Calculated properties

According to HSE06@PBE, rutile-type zinc(II) fluoride (under uniaxial strain of -0.8% in the [100] direction) has a calculated minimum direct band gap of 6.100 eV. As measured, unstrained ZnF2 (P42/mnm) has a band gap of 7.0 eV.

At the HSE06@PBE level, Zn4S3Te (space group Cm) (-3% biaxial strain in the (001) plane, other dimensions held) shows a calculated minimum direct band gap of 1.832 eV.

At the DFT (PBEsol) level, W2MgCaO8 (space group I-4) shows a calculated minimum direct band gap of 3.451 eV.

At the DFT (PBEsol) level, monoclinic copper germanium sulphide (space group Cc) (remark: doubtful: the gap is so narrow that the bands may be crossed or inverted) shows a calculated minimum direct band gap of 0.125 eV. Experiment gives Cu2GeS3 (Cc) a band gap of 1.59 eV (exciton photoluminescence).

According to HSE06 hybrid DFT, Hg4MgS5 (space group I-4) (under uniaxial strain of +1.5% in the [110] direction) has a calculated minimum direct band gap of 1.135 eV.

At the DFT (PBE) level, Ba2ZnSb2 (space group Ibam) (-0.5% biaxial strain in the (001) plane) shows a calculated minimum direct band gap of 0.621 eV.

According to PBE0, Ba3Ti2SnO9 (space group P4/mmm) has a calculated minimum direct band gap of 4.082 eV.

According to HSE03, ScH2F (space group P4/mmm) has a calculated minimum direct band gap of 3.430 eV.

At the r2SCAN meta-GGA level, Rb2TaNbO6 (space group P4/mmm) shows a calculated minimum direct band gap of 2.200 eV.

According to HSE06 hybrid DFT, ZrTiSr2O6 (space group P4/mmm) has a calculated minimum direct band gap of 3.874 eV.

According to revTPSS, GaIn3O6 (space group R3) (+3% biaxial strain parallel to (0001)) has a calculated minimum direct band gap of 0.999 eV.

At the r2SCANh level, Ge5Si (space group P-3m1) shows a calculated minimum direct band gap of 0.707 eV.

At the PBE0@PBE level, Sn3GeO4 (space group Cm) shows a calculated minimum direct band gap of 3.104 eV.

At the HSE06@PBE level, YRbOS (space group Pmm2) shows a calculated minimum direct band gap of 2.435 eV.

At the DFT-LDA level, Ti2N2O (space group Cmc2_1) shows a calculated minimum direct band gap of 2.067 eV.

At the HSE06 hybrid DFT level, 10H-zinc monosulfide (space group P6_3mc) (initialized in the P63mc phase) shows a calculated minimum direct band gap of 3.415 eV. When ZnS (zincblende, F-43m) is measured, the band gap is 3.54 eV (300 K, direct).

At the rev-vdW-DF2 level, Sc2Ge2Te5 (space group P-3m1) (under uniaxial strain of -3.6% in the [0001] direction, other dimensions fixed) shows a calculated minimum direct band gap of 0.587 eV.

According to HSEsol, V2NbTaO10 (space group Pm) has a calculated minimum direct band gap of 2.372 eV.

At the DFT (PBE) level, In2Ag2SSe3 (space group C2) (remark: doubtful: the gap is so narrow that the bands may be crossed or inverted) shows a calculated minimum direct band gap of 0.117 eV.

At the PBE0@PBE level, vacancy-ordered double perovskite cesium chlorostannate (space group Fm-3m) (-2% biaxial strain parallel to (001)) shows a calculated minimum direct band gap of 4.626 eV. In experiments on unstrained Cs2SnCl6 (Fm-3m), the optical gap is 4.53 eV (powder, diffuse reflectance).

According to HSE06 hybrid DFT, Se (space group P3121) (+2% biaxial strain in the (0001) plane, other dimensions held) has a calculated minimum direct band gap of 1.327 eV. In the lab, unstrained Se (P3221) shows a smallest direct gap of 1.95 eV (at an unstated temperature).

According to WC, NbSbO5 (space group Cc) (-2.4% equibiaxial strain in (001), other strain components zero) has a calculated minimum direct band gap of 2.411 eV.

At the GW (G0W0 from PBE) level, cubic barium metastannate shows a calculated minimum direct band gap of 2.644 eV. In experiments on BaSnO3 (Pm-3m), the smallest direct gap is 3.1 eV (cubic perovskite, single crystal, optical transmission).

According to HSE03, Sn3HfS8 (space group P-4m2) (at 4.5 GPa) has a calculated minimum direct band gap of 0.203 eV.

According to HSE06@PBE, BiSeBr (bismuth selenide bromide) (space group Pnma) (under uniaxial strain of -0.8% in the [100] direction) has a calculated minimum direct band gap of 2.321 eV. When BiSeBr (Pnma) is measured, the smallest direct gap is 1.54 eV (film, room-temperature photoluminescence peak).

At the GW (G0W0 from PBE) level, CsH (caesium hydride) (space group Pm-3m) shows a calculated minimum direct band gap of 4.493 eV. Experimentally, CsH (Fm-3m) has a band gap of 4.4 eV (at zero pressure).

At the HSE06@PBE level, Sn3ZrC4 (space group P-43m) (under uniaxial strain of +1.5% in the [001] direction, other dimensions fixed) shows a calculated minimum direct band gap of 2.978 eV.

At the DFT (PBEsol) level, AlGaO3 (space group P2_1) (under uniaxial strain of +1.5% in the [100] direction) shows a calculated minimum direct band gap of 3.252 eV. When AlGaO3 (alloy, R-3c) is measured, the band gap is 6.45 eV (film, XPS energy-loss onset).

According to GFN1-xTB (tight binding), willemite-II trisilicon tetranitride (under uniaxial strain of -1.2% in the [111] direction) has a calculated minimum direct band gap of 4.850 eV. Measurements on unstrained Si3N4 (cubic spinel, Fd-3m) find a band gap of 4.8 eV (powder, soft X-ray absorption and emission spectroscopy).

At the HSE06@PBE level, Al5GaP5Sb (space group Cm) shows a calculated minimum direct band gap of 1.567 eV.

At the DFT-LDA level, ZrSnO4 (space group P-3m1) (+0.75% biaxial strain in the (0001) plane) shows a calculated minimum direct band gap of 2.127 eV.

At the HSE06@PBE level, SbTaCl8 (space group Cmmm) (at 2 GPa) shows a calculated minimum direct band gap of 2.122 eV.